Simulation summary

We ran DFT-PBE on the (100) surface of GeSc2Te4 [#119] (5.9 Å film) and found that its average nearest-neighbor distance is 2.783 Å, its slab thickness between the outermost nuclei is 3.757 Å and its shortest interatomic distance d_min is 2.752 Å. When a Sn dopant on an In site in Sr2Pd2In [#2] (1 in 6) is calculated with DFT-PBEsol, the substitution energy is -0.46 eV. We ran DFT-PBE on a neutral Al-on-Ni antisite in NiCuAl [P3m1] (27-atom cell, from the pure elements) and found that its E_form is -0.46 eV. We ran DFT-r2SCAN on FePtPd [#1] and found that its computed E_gap is 0.00 eV. When an atomically thin sheet of ZnI2 (zinc diiodide) is calculated with DFT-r2SCAN, the ionization potential is 6.35 eV. We ran HSE06@PBE on the (0001) surface of β-germanium(IV) nitride [#176] (6.2 Å film) and found that its computed Eg (direct) is 2.404 eV. We ran DFT-r2SCAN on the neutral Ga vacancy (site 1 of 2) in Sc3InGa2N6 [#156] (48-atom cell) (remark: doubtful: the moment doesn't fit the electron count, so bands are partly filled on this k-mesh) and found that its computed largest Eg near the Fermi energy is 0.767 eV and its computed ε(lowest unoccupied) − ε(highest occupied) is 0.000 eV. We ran PET-OMAD-S (machine-learned potential) on ordered Sn0.5Si0.5Ge2Pb [#82] and found that its atomic volume is 27.9 Å³/atom. We ran PBE0 on an atomically thin sheet of SnSSe [#10] (3 layers) and found that its computed Eg (direct) is 2.345 eV. We ran DFT (LDA) on the (010) surface of marcasite-type nickel diantimonide (12.7 Å film) and found that its γ_surf is 1.06 J/m². We ran PBE+D3(BJ) on an atomically thin sheet of ZrAsBr [#156] (1 layer) and found that its E_form is -0.90 eV per atom. When the (11-20) surface of NiAuSn2 [P-3m1] (10.4 Å film) is calculated with DFT-PBE, the mean density of states in a window of roughly ±0.2 eV centred on EF is 0.606 states/eV per atom. We ran DFT-r2SCAN on AuCo3Sn4 [#10] (remark: doubtful: it includes the strain energy of another functional's geometry) and found that its E_form is 0.04 eV per atom. When NaHg2 [#191] is calculated with DFT-PBE, the cell length a is 5.189 Å, the unit cell dimension c is 3.319 Å, the ρ_calc is 9.101 g/cm³, the average nearest-neighbor distance is 3.104 Å and the shortest interatomic distance d_min is 2.996 Å. Experiment gives it a = 5.029, c = 3.23 Å (diffraction) and a density of 9.96 g/cm³ (modified AlB2 type, X-ray density from lattice parameters). We ran RPBE on MnFe2Co [#99] (remark: doubtful: it includes the strain energy of another functional's geometry) and found that its E_form is 0.04 eV per atom. When ordered Mg0.75Zn0.25S0.75Te0.25 [#38] is calculated with DFT-PBE, the longitudinal wave velocity of the polycrystalline aggregate is 5.040 km/s, the polycrystalline transverse sound velocity is 2.531 km/s and the Debye temperature (elastic) is 290.0 K. When the (001) surface of YNbO4 (yttrium orthoniobate) [#13] (10.5 Å film) is calculated with WC, the ionization potential is 7.21 eV. When the (111) surface of antifluorite dimagnesium plumbide (12.0 Å film) is calculated with DFT-PBEsol, the γ_surf is 0.46 J/m². We ran DFT-PBE on a Sb dopant on a Te site in a sheet of MoTe2 (molybdenum(IV) telluride) (12.5% Sb) (remark: doubtful: the moment doesn't fit the electron count, so bands are partly filled on this k-mesh) and found that its computed largest Eg near the Fermi energy is 0.813 eV and its computed ε(lowest unoccupied) − ε(highest occupied) is 0.000 eV. When L12 AgAu3 [Pm-3m] is calculated with DFT-PBE, the atomic volume is 18.0 Å³/atom. When the (001) surface of ordered Sc0.6Ga0.4N [#12] (14.8 Å film) is calculated with PET-OMat-S (machine-learned potential), the γ_surf is 1.70 J/m². We ran DFT (LDA) on Hf3Si2 [#127] and found that its mean density of states in a window of roughly ±0.2 eV centred on EF is 0.731 states/eV per atom. When ordered Zn0.75Cd0.25Se0.5S0.25Te0.25 [#25] is calculated with PBEsol+D3(BJ) (remark: doubtful: it includes the strain energy of another functional's geometry), the ΔE_mix vs. Pmm2 Cd4Se2STe and Pmm2 Zn4Se2STe is 0.030 meV/atom. When SnGe2N4 [P21/m] is calculated with PBE0@PBE, the computed E_gap is 2.90 eV. We ran DFT-PBEsol on the (001) surface of rock-salt barium monoxide [#225] (11.0 Å film) and found that its computed Eg (direct) is 2.343 eV. Measurements on bulk BaO (NaCl type, Fm-3m) find a smallest direct gap of 3.98 eV (single crystal, 2 K, direct gap at X point). We ran DFT-PBE on a neutral Si vacancy (site 2 of 2) in 6R-CaSi2 [R-3m] (24-atom cell, Si-rich) and found that its E_form is 2.27 eV. When the neutral Cl vacancy in vacancy-ordered double perovskite cesium hexachlorostannate(IV) (36-atom cell) is calculated with HSE06@PBE (remark: doubtful), the net magnetic moment of the simulation cell (spin only) is 1 Bohr magnetons. We ran PET-OMAD-S (machine-learned potential) on the neutral Sn vacancy in AgSnSe2 (silver tin diselenide) [#166] (28-atom cell, from the pure elements) and found that its E_form is 1.19 eV. We ran DFT-PBE on the (100) surface of Ni2Au [#12] (19.6 Å film) and found that its γ_surf is 0.91 J/m². We ran DFT-PBE on Be substituting for P in a sheet of MnPTe3 (1 in 6) and found that its substitution energy is -1.27 eV. When the neutral Mg vacancy (site 2 of 2) in ordered MgZr0.5Ti0.5S3 [#146] (40-atom cell, from the pure elements) is calculated with DFT-PBEsol (remark: doubtful: it includes the strain energy of another functional's geometry), the E_form is 4.90 eV. We ran DFT-PBEsol on a B dopant on a N site (next to 6 Hf) in HfZrCN [#160] (1 in 8) and found that its substitution energy is 2.50 eV.